Computed values

At the hybrid DFT (HSE06) level, KF$_{3}$ (I4/mcm, No. 140) shows a theoretical E$_{gap}$ of 4.79 eV.

At the r2SCAN+rVV10 level, Pd$_{4}$CsSi$_{4}$ (I4/m, No. 87) shows a magnetization M of 0.00 μB/atom.

According to hybrid DFT (HSE06), ordered Sn$_{0.5}$Ge$_{0.5}$I$_{2}$ (P2/m, No. 10) has a theoretical direct gap E$_{g}$^dir of 2.38 eV and a theoretical fundamental gap including spin–orbit effects of 2.19 eV.

At the r2SCAN+rVV10 level, CuSr$_{2}$LiH$_{6}$ (Fm$\bar{3}$m, No. 225) shows a crystal density of 3.93 g/cm^3, a formation energy ΔE$_{cp}$ relative to the most competing phases of 28 meV/atom and an atomisation energy per atom of 2.87 eV per atom.

According to hybrid DFT (HSE06), VLiN$_{2}$ (I$\bar{4}$2d, No. 122) has a ΔE$_{f}$ of -0.89 eV per atom.

According to hybrid DFT (HSE06), NaAlH4 (I41/a) has a magnetization M of 0.00 μB/atom.

At the r2SCAN+U level, Mn$_{2}$O$_{3}$ (R$\bar{3}$, No. 148) shows a spin-phonon shift Δω$_{s}$-ph at q = 0 of 57 cm⁻¹ and a wavenumber of the softest optical mode at Γ across the two spin configurations of 165 cm⁻¹.

According to a fit to the RPA's screening (on r2SCAN's bands), AuCa$_{3}$Na$_{2}$Sb$_{3}$ (Amm2, No. 38) has an inverse screening radius of 1.15 Å⁻¹.

According to hybrid DFT (HSE06), antifluorite K$_{2}$S has a magnetization M of 0.00 μB/atom.

At the vdW-DF-cx level, NbRhO$_{4}$ (Cmm2, No. 35) shows a magnetization M of 0.00 μB/atom.

At the DFT (r2SCAN) level, BiPd$_{2}$Tb (Fm$\bar{3}$m, No. 225) shows a ΔE$_{f}$ of -0.78 eV per atom.

At the a calculation of effective masses (r2SCAN on HSE06's structure, without spin-orbit coupling) level, CdGeO$_{3}$ (P$\bar{3}$1c, No. 163) shows an average hole effective mass of 3.25 m₀, a conduction-band density of states effective mass of 0.22 m₀, a smallest principal value of the conduction-band effective mass tensor of 0.21 m₀, an electron effective mass in the heaviest direction of 0.24 m₀, an energy separation to the next conduction band at the CBM of 3.04 eV and a DOS effective mass m$_{d}$* for holes of 11.75 m₀.

According to DFT-PBEsol, Ru$_{2}$ThSiC (Cmcm, No. 63) has a ΔE$_{f}$ of -0.63 eV per atom.

At the DFT (r2SCAN) level, CuLa$_{3}$GeS$_{7}$ (P6$_{3}$, No. 173) shows a magnetization M of 0.00 μB/atom.

At the r2SCAN+rVV10 level, Sn$_{2}$TlCl$_{5}$ (I4/mcm, No. 140) shows a magnetization M of 0.00 μB/atom.

According to DFT (r2SCAN), Ir$_{3}$Y$_{5}$ (P6$_{3}$/mcm, No. 193) has an RMS Fermi velocity v$_{F}$,rms of 2.63 10⁵ m/s.

At the r2SCAN+rVV10 level, PbTlCl$_{3}$ (R3c, No. 161) shows a ΔE$_{f}$ of -1.32 eV per atom.

According to r2SCAN+rVV10, from the optical spectrum, Hf$_{2}$NF$_{2}$ (P$\bar{3}$m1, No. 164) has an ω$_{p}$,intra of 5.71 eV.

According to DFT (r2SCAN), LiAsSeS (Cc, No. 9) has a ΔE$_{f}$ of -0.68 eV per atom.

At the r2SCAN+rVV10 level, Zn2SiO4 (R-3) shows a crystal density of 4.29 g/cm^3, a formation energy ΔE$_{cp}$ relative to the most competing phases of -24 meV/atom and an atomisation energy per atom of 5.09 eV per atom. In experiments on it, the density is 4 g/cm³ (willemite).

At the DFT-PBE level, β-HgAg$_{2}$I$_{4}$ shows a cell volume per atom of 40.0 A^3/atom. Experiment gives HgAg2I4 (I-4) a volume of 36.01 Å³/atom (diffraction).

According to an independent-particle absorption spectrum (r2SCAN, shifted to HSE06's gap), Mo$_{3}$Se$_{2}$S$_{4}$ (Amm2, No. 38) (gap: HSE06, wavelength: 589, thickness: 500) has a theoretical absorption onset relative to the band gap of 0.16 eV, a refractive index at 589 nm of 3.94 and a birefringence Δn at 589 nm of 1.682.

According to DFT (r2SCAN), Li2MnP2 (P-3m1) has a magnetization M of 0.60 μB/atom.

At the a learned potential, harmonic, on a structure that the potential relaxed and DFT didn't level, TaRu$_{2}$Ge (I4/mmm, No. 139) shows a lowest Γ-point optical phonon frequency from a machine-learned potential (negative if imaginary) of 129 cm⁻¹, a highest Γ-point phonon frequency without LO-TO splitting (machine-learning potential) of 232 cm⁻¹, a lowest phonon frequency at cell-doubling wavevectors from a machine-learning potential (negative if imaginary) of -39 cm⁻¹, a most negative phonon frequency (MLIP, 0 if no imaginary modes) of -39 cm⁻¹ and an upper limit of the phonon spectrum predicted by an ML potential of 256 cm⁻¹.